DFT results

tetragonal PbTiO3 [P4mm], +1.5% biaxial strain in the (001) plane; PBEsol; lattice constant a 3.933 Å; lattice constant c 4.054 Å; density 8.024 g/cm³; mean distance to the nearest neighbour 2.015 Å; shortest distance from Pb to its first shell of neighbours 2.529 Å; longest distance from Pb to its first shell of neighbours 2.810 Å; vs experimental value: unstrained PbTiO3 (macedonite, tetragonal perovskite, P4mm): density = 7.82 g/cm³; unstrained PbTiO3 (tetragonal perovskite (E2_1), P4mm): a = 3.9, c = 4.14 Å
1T-HfS2 [P-3m1], -3% biaxial strain parallel to (0001); PBE+D3(BJ); lattice constant a 3.497 Å; lattice constant c 5.807 Å; density 6.552 g/cm³; mean distance to the nearest neighbour 2.519 Å; shortest distance from S to its first shell of neighbours 2.519 Å; longest distance from S to its first shell of neighbours 2.519 Å; vs experimental value: unstrained HfS2 (hexagonal, P-3m1): a = 3.64, c = 5.84 Å, density = 6.03 g/cm³ (theoretical density)
BaSrRu2O6 [Imm2], +2.4% biaxial strain in the (001) plane; PBE; lattice constant a 5.799 Å; lattice constant b 8.189 Å; lattice constant c 5.593 Å; density 6.541 g/cm³; mean distance to the nearest neighbour 2.145 Å; shortest distance from Ru to its first shell of neighbours 2.021 Å
AuAlSb4O12 [P2/m]; PBE; lattice constant a 4.571 Å; lattice constant b 9.342 Å; lattice constant c 5.247 Å; density 6.691 g/cm³; mean distance to the nearest neighbour 2.029 Å; β of the conventional cell 90.34 °
Na14Co2O9 [P-3]; PBE+U; lattice constant a 6.659 Å; lattice constant c 9.378 Å
BaPbHf2O6 [P4/mmm], -3% biaxial strain in the (001) plane; PBEsol; lattice constant a 4.008 Å; lattice constant c 8.398 Å; density 9.817 g/cm³; mean distance to the nearest neighbour 2.189 Å; shortest distance from Hf to its first shell of neighbours 2.004 Å; longest distance from Hf to its first shell of neighbours 2.122 Å
Li2Cu4FeO4 [P42/nmc]; PBE+U; lattice constant a 7.202 Å; lattice constant c 4.611 Å
Cd5ZnP2BiAs [Amm2]; PBEsol; lattice constant a 6.714 Å; lattice constant b 8.594 Å; lattice constant c 8.470 Å; density 6.614 g/cm³; mean distance to the nearest neighbour 2.517 Å; shortest distance from Cd to its first shell of neighbours 2.545 Å
W2MoReS8 [P-6m2]; r2SCAN+D3(BJ); lattice constant a 3.180 Å; lattice constant c 24.55 Å; density 6.997 g/cm³; mean distance to the nearest neighbour 2.400 Å; shortest distance from Mo to its first shell of neighbours 2.403 Å; longest distance from Mo to its first shell of neighbours 2.403 Å
TiTaGe2Si2 [F222], -2.25% uniaxial deformation along [100]; r2SCAN; lattice constant a 4.795 Å; lattice constant b 8.532 Å; lattice constant c 8.713 Å; density 8.016 g/cm³; mean distance to the nearest neighbour 2.567 Å; shortest distance from Si to its first shell of neighbours 2.546 Å
wurtzite ZnO [P63mc]; LDA; lattice constant a 3.187 Å; lattice constant c 5.153 Å; density 5.963 g/cm³; mean distance to the nearest neighbour 1.944 Å; shortest distance from O to its first shell of neighbours 1.944 Å; longest distance from O to its first shell of neighbours 1.950 Å; vs experimental value: a = 3.249, c = 5.207 Å (wurtzite, 300 K), density = 5.66 g/cm³ (zincite, 293 K)
MoCr2Si6 [C222], +1% biaxial strain parallel to (010); PBEsol; lattice constant a 4.516 Å; lattice constant b 7.668 Å; lattice constant c 6.470 Å; density 5.461 g/cm³; mean distance to the nearest neighbour 2.484 Å; shortest distance from Cr to its first shell of neighbours 2.464 Å
Ba2BiTaO6 [Amm2], starting from the Amm2 structure; PBEsol; lattice constant a 8.310 Å; lattice constant b 6.278 Å; lattice constant c 6.394 Å; density 7.572 g/cm³; mean distance to the nearest neighbour 2.149 Å; shortest distance from Bi to another atom 2.236 Å
Ga6SbAs5 [P3m1]; PBEsol; lattice constant a 4.062 Å; lattice constant c 20.11 Å; density 5.285 g/cm³; mean distance to the nearest neighbour 2.482 Å; shortest distance from Sb to its first shell of neighbours 2.571 Å; longest distance from Sb to its first shell of neighbours 2.651 Å
Ti6AlSiC4 [P-6m2]; PBE; lattice constant a 3.078 Å; lattice constant c 18.17 Å; density 4.348 g/cm³; mean distance to the nearest neighbour 2.221 Å; shortest distance from C to its first shell of neighbours 2.078 Å; longest distance from C to its first shell of neighbours 2.203 Å; vs experimental value: Ti3Si0.5Al0.5C2 (alloy, P63/mmc): density = 4.35 g/cm³ (polycrystal, 298 K)
Pb3HfTi2O9 [Cmmm], 8 GPa; LDA; lattice constant a 5.514 Å; lattice constant b 16.54 Å; lattice constant c 3.926 Å; density 9.646 g/cm³; mean distance to the nearest neighbour 2.058 Å; shortest distance from Hf to its first shell of neighbours 1.963 Å
NaBiS2 [I41/amd]; PBEsol; lattice constant a 5.622 Å; lattice constant c 11.61 Å; density 5.360 g/cm³; mean distance to the nearest neighbour 2.799 Å
KNbS3 [R3m]; PBE; lattice constant a 6.923 Å; lattice constant c 8.705 Å; density 3.146 g/cm³; mean distance to the nearest neighbour 2.510 Å; shortest distance from S to its first shell of neighbours 2.278 Å; longest distance from S to its first shell of neighbours 2.278 Å
K2MnCo2O4 [Cc]; PBE+U; lattice constant a 15.03 Å; lattice constant b 6.397 Å; lattice constant c 5.936 Å; β of the conventional cell 104.3 °
MnSe [I-4m2], -2.4% biaxial strain parallel to (110); PBE; lattice constant a 4.161 Å; lattice constant c 5.576 Å; density 4.613 g/cm³; mean distance to the nearest neighbour 2.504 Å; shortest distance from Se to its first shell of neighbours 2.504 Å; longest distance from Se to its first shell of neighbours 2.504 Å; vs experimental value: unstrained MnSe (cubic, Fm-3m): density = 5.45 g/cm³ (298 K)
Hf3Ni2Si3 [Cmcm]; PBEsol; lattice constant a 3.811 Å; lattice constant b 9.736 Å; lattice constant c 12.81 Å; density 10.30 g/cm³; mean distance to the nearest neighbour 2.433 Å; shortest distance from Ni to its first shell of neighbours 2.257 Å; vs experimental value: a = 3.831, b = 9.862, c = 13.003 Å (diffraction, on the paper's own axes), density = 9.97 g/cm³ (orthorhombic, X-ray density, X-ray diffraction)
ordered Cd0.5Hg0.5Se [P-4m2], +1% biaxial strain parallel to (001); PBE; lattice constant a 4.457 Å; lattice constant c 6.124 Å; density 6.428 g/cm³; mean distance to the nearest neighbour 2.698 Å; shortest distance from Se to its first shell of neighbours 2.692 Å; longest distance from Se to its first shell of neighbours 2.716 Å
ordered PbZr0.5Ti0.5O3 [Amm2], 10 GPa; PBEsol; lattice constant a 3.950 Å; lattice constant b 7.884 Å; lattice constant c 8.071 Å; density 8.583 g/cm³; mean distance to the nearest neighbour 2.039 Å; shortest distance from Zr to its first shell of neighbours 1.968 Å
W3MoTe8 [Pm], at 8 GPa; PBE+D3(BJ); lattice constant a 6.170 Å; lattice constant b 3.405 Å; lattice constant c 12.62 Å; density 10.45 g/cm³; mean distance to the nearest neighbour 2.701 Å; shortest distance from W to its first shell of neighbours 2.679 Å